Calculated properties

rev-vdW-DF2 predicts that ZnCdSn2S2Cl4 in C2/m has a cell volume per atom of 23.6 Å³/atom.
WC gives Al substituting for Ge in Sc10Ge3Te3 in P31m (1 in 9) (remark: doubtful: it includes the strain energy of another functional's geometry) a substitution energy of 1.27 eV.
PBEsol+D3(BJ) gives the K2LiGaAs2(110) surface in Cmce (14.4 Å film) (remark: doubtful: it includes the strain energy of another functional's geometry) a γ_surf of 0.71 J/m2.
SOGGA predicts that the Na2TlPS4(100) surface in I-42m (10.6 Å film) (remark: doubtful: it includes the strain energy of another functional's geometry) has a γ_surf of 0.27 J/m2.
HSEsol gives a neutral N vacancy in Zr6NO in R-3 (32-atom cell) an electronic density of states near the Fermi level (within about 0.4 eV) of 0.431 states/eV per atom.
r2SCAN+D3(BJ) predicts that the (010) surface of Cu2O3 in Fdd2 (14.9 Å film) has an E_vac − E_CBM of 6.78 eV.
r2SCAN meta-GGA gives PdAuAg in C2 a shortest interatomic contact of 2.836 angstrom.
r2SCAN meta-GGA predicts that lanthanum lutetium oxide in P-6m2 has an elastic stiffness coefficient c44 of 29.30 GPa, a Poisson's ratio (Hill) of 0.348, a polycrystalline longitudinal sound velocity of 5.216 km/s, a shear sound speed (polycrystalline) of 2.521 km/s and an elastic Debye temperature θD of 310.4 K.
HSEsol gives the FeCo3Ni8(10-10) surface in P-31m (7.4 Å film) (remark: doubtful: the cells may be in different spin or electronic states, so their differences needn't come from the stated change) an electronic density of states near the Fermi level (within about 0.2 eV) of 0.213 states/eV per atom, a spin polarisation in the vicinity of the Fermi level of -2.89 % and a largest atomic spin magnetic moment of 3.378 μB.
r2SCAN meta-GGA gives the v(B)⁰ defect in MgNi3B in Pm-3m (35-atom cell) (remark: doubtful: the average over energy may be far from the value at the Fermi level itself, and can even change the other way) an electronic density of states near the Fermi level (within about 0.4 eV) of 0.486 states/eV per atom.
rSCAN predicts that the MgHg4SeTe4(100) surface in Imm2 (9.1 Å film) has an E_vac − E_CBM of 4.23 eV.
DFT (PBEsol) gives the WCr2(10-10) surface in P63/mmc (4.1 Å film) a γ_surf of 3.69 J/m2.
r2SCAN+rVV10 gives NaCl-type indium(III) arsenide (remark: doubtful) an electronic density of states near the Fermi level (within about 0.4 eV) of 0.522 states/eV per atom.
r2SCAN+SOC gives a neutral Cu-on-Pt antisite (11-fold site) in Pt5CuP in P4/mmm (28-atom cell) an electronic density of states near the Fermi level (within about 0.4 eV) of 0.659 states/eV per atom.
HSE06+D3(BJ) predicts that P substituting for Te in TaWS2Te2 in P-6m2 (1 in 8) has an electronic density of states near the Fermi level (within about 0.4 eV) of 0.360 states/eV per atom.
AM05 predicts that the Pb(Nb) defect (next to 3 C and 3 N) in Nb2MoCN2 in P3m1 (1 in 8) (remark: doubtful: it includes the strain energy of another functional's geometry) has a substitution energy of 6.29 eV.
r2SCAN+D3(BJ) gives the v(Br)⁰ defect in AlBrI2 in Cm (36-atom cell) a total spin magnetic moment of the cell of 1 μB and a largest atomic spin magnetic moment of 0.324 μB.
DFT-LDA gives the v(Ca)⁰ defect in a sheet of Ca2MnBr6 (27-atom cell) a total spin magnetic moment of the cell of 13 μB and a largest atomic spin magnetic moment of 4.767 μB.
DFT-LDA predicts that the Ga(Cd) defect (next to 3 S and 1 Se) in Cd6S4SeTe in P1 (1 in 24) (remark: doubtful: it includes the strain energy of another functional's geometry) has a substitution energy of 0.50 eV.
HSE06 hybrid DFT predicts that the CaPdAuAg(100) surface in I-4m2 (4.2 Å film) (remark: doubtful: it includes the strain energy of another functional's geometry) has a γ_surf of 0.78 J/m2.
DFT (PBEsol) gives Ag2SnBiTe4 in P2/m an electronic density of states near the Fermi level (within about 0.4 eV) of 0.340 states/eV per atom.
HSE06 hybrid DFT gives CaAlGaB2O7 in R3c a calculated band gap Eg of 6.22 eV.
r2SCAN meta-GGA predicts that the Zn(In) defect in Ca3Pt8In in R3m (1 in 4) has a lattice parameter along the a axis of 5.386 angstrom, a lattice parameter c of 26.36 angstrom, an avg. dopant–NN distance (16 neighbors) of 3.163 angstrom and a change in average atomic volume of -0.325 %.
In experiments on Bi2Te3 (R-3m), the formation enthalpy is -78.2 kJ/mol. TM predicts that bismuth(III) telluride in Pnma (remark: doubtful: it includes the strain energy of another functional's geometry) has an E_form of -0.22 eV per atom.
r2SCAN meta-GGA gives ScIr6Si4 in P-6m2 a lattice parameter along the a axis of 6.988 angstrom and a lattice parameter c of 3.761 angstrom.
HSE06 hybrid DFT predicts that Y4CuSn8 in Pmm2 (remark: doubtful) has an electronic density of states near the Fermi level (within about 0.4 eV) of 0.297 states/eV per atom.
DFT (PBEsol) predicts that the ZrAuGa(110) surface in Pnma (3.4 Å film) has a WF of 4.17 eV.
DFT (PBEsol) predicts that the CdHg2Se3(010) surface in Cc (19.5 Å film) has a γ_surf of 0.27 J/m2.
As measured, GeP (C2/m) has a volume of 20.75 Å³/atom (90 K, diffraction). rev-vdW-DF2 gives germanium monophosphide in P-3m1 a cell volume per atom of 20.4 Å³/atom.
DFT-LDA predicts that the (110) surface of Ba3Ag4Sn2 in C2/m (8.9 Å film) has an electronic density of states near the Fermi level (within about 0.2 eV) of 0.818 states/eV per atom.
TM gives the P(S) defect (site 2 of 2) in Hf2TaS4Se2 in P-3m1 (1 in 16) an electronic density of states near the Fermi level (within about 0.4 eV) of 0.272 states/eV per atom.
GW (G0W0 from r2SCAN) gives the v(Cr)⁰ defect in RbCrC2O6 in R-3 (40-atom cell) a calculated largest spacing between adjacent energy levels near the Fermi level of 2.025 eV.